Calculated properties

formula & symmetry & case & functional & remark & V/N [Å³ per atom] & observed \\
\hline
tetragonal ordered Cd$_{0.8}$Zn$_{0.2}$O & I4/mmm, #139 & - & DFT (LDA) & - & 12.2 & - \\
orthorhombic ordered Sr$_{0.5}$Ca$_{0.5}$RuO$_3$ & Imm2, #44 & -0.75% uniaxial deformation along [100] & DFT (r2SCAN) & - & 11.8 & - \\
Fe6CoPt & P4/mmm & -0.5% biaxial strain in the (001) plane & PET-OMat-S (machine-learned potential) & - & 12.3 & - \\
Li2TaSbO6 & R3 & -1% biaxial strain in the (0001) plane & DFT (LDA) & - & 10.0 & - \\
rhombohedral CsGa$_7$ & R-3m, #166 & -3% uniaxial deformation along [1-100] & PET-OMAD-S (machine-learned potential) & - & 22.1 & unstrained CsGa7 (R-3m): volume 22.97 Å³/atom (diffraction) \\
hexagonal Li$_2$MgPb & P6$_3$/mmc, #194 & - & DFT (PBEsol) & - & 22.6 & Li2MgPb (Fm-3m): volume 19.49 Å³/atom (diffraction) \\
rhombohedral GdAu$_3$Al$_7$ & R-3c, #167 & - & DFT (r2SCAN) & - & 17.9 & volume 17.76 Å³/atom (diffraction) \\
rhombohedral RbO$_3$Cl & R3m, #160 & -0.8% uniaxial deformation along [1-100] & DFT (PBE) & - & 19.6 & unstrained RbO3Cl (R3m): volume 17.51 Å³/atom (diffraction) \\
WTiGe2 & Pmm2 & -1.5% uniaxial strain along [001] & DFT (PBEsol) & - & 15.3 & - \\
trigonal BaNa$_2$S$_2$ & P-3m1, #164 & - & MACE-MPA-0 (machine-learned potential) & - & 27.7 & - \\
hexagonal Al$_2$B$_2$N$_3$Sb & P-6m2, #187 & - & rev-vdW-DF2 & - & 14.3 & - \\
rhombohedral Cu$_3$GaO$_3$ & R32, #155 & - & MACE-MPA-0 (machine-learned potential) & - & 12.0 & - \\
orthorhombic In$_2$GaS$_3$ & Immm, #71 & -1.5% (001) biaxial strain & PET-OMat-S (machine-learned potential) & - & 21.6 & - \\
tetragonal ordered Hf$_{0.75}$Zr$_{0.25}$O$_2$ & P-42m, #111 & - & DFT (PBE) & - & 11.2 & - \\
B2 CoFe & - & pressurized to 15 GPa & EAM (force field) & - & 10.6 & CoFe (Pm-3m) at ambient pressure: volume 11.66 Å³/atom (diffraction) \\
rhombohedral MnZnTe$_2$ & R3m, #160 & - & DFT (LDA) & not the ground state & 27.8 & - \\
monoclinic Ag$_5$CuSn$_2$ & Pm, #6 & -0.5% uniaxial deformation along [100] & DFT (PBEsol) & - & 17.5 & - \\
cubic perovskite PTO & - & pressurized to 16 GPa & PET-MAD-S 1.6 (machine-learned potential) & - & 11.3 & PbTiO3 (P4mm) at ambient pressure: volume 12.68 Å³/atom (298 K, diffraction) \\
orthorhombic Ru$_5$CuAl$_6$ & Cmmm, #65 & -1.2% uniaxial deformation along [001] & PET-OMAD-S (machine-learned potential) & - & 13.1 & - \\
rhombohedral ScGaAl$_2$Se$_6$ & R3, #146 & - & MACE-MPA-0 (machine-learned potential) & - & 22.0 & - \\
rhombohedral AlGaCO & R3m, #160 & pressurized to 20 GPa & DFT (PBEsol) & - & 10.6 & - \\
orthorhombic ordered PtSi$_{0.5}$Ge$_{0.5}$ & Pmc2$_1$, #26 & +1.5% uniaxial deformation along [100] & PET-OMAD-S (machine-learned potential) & - & 15.6 & - \\
CaCl2-type calcium bromide & - & +1.2% (100) biaxial strain & MACE-MPA-0 (machine-learned potential) & - & 35.0 & unstrained CaBr2 (Pnnm): volume 32.74 Å³/atom (diffraction) \\
cubic Mg$_2$PtPd & Fm-3m, #225 & - & WC & - & 15.5 & - \\
monoclinic ordered Al$_{0.5}$InGa$_{0.5}$NAs & P2, #3 & -0.8% uniaxial deformation along [010] & MACE-MPA-0 (machine-learned potential) & - & 18.8 & - \\
L12 TiRh$_3$ & - & - & DFT (PBEsol) & - & 13.7 & volume 13.96 Å³/atom (diffraction) \\
cubic Sr$_2$AlBiO$_6$ & Fm-3m, #225 & - & revTPSS & - & 12.8 & - \\
tetragonal ordered Hf$_{0.5}$Ti$_{0.5}$O$_2$ & I-4m2, #119 & pressurized to 20 GPa & SevenNet-0 (machine-learned potential) & - & 11.8 & - \\
rhombohedral ordered InAs$_{0.5}$Sb$_{0.5}$ & R3m, #160 & - & DFT (PBEsol) & - & 31.4 & - \\
orthorhombic zinc indate & Pnma, #62 & +2.4% uniaxial deformation along [100] & MACE-MPA-0 (machine-learned potential) & - & 13.6 & - \\
CdHgZnS3 & P3m1 & -1.2% biaxial strain in the (0001) plane & Stillinger-Weber (force field) & - & 22.8 & - \\
cubic TlSnF$_3$ & Pm-3m, #221 & - & DFT (PBEsol) & - & 19.9 & - \\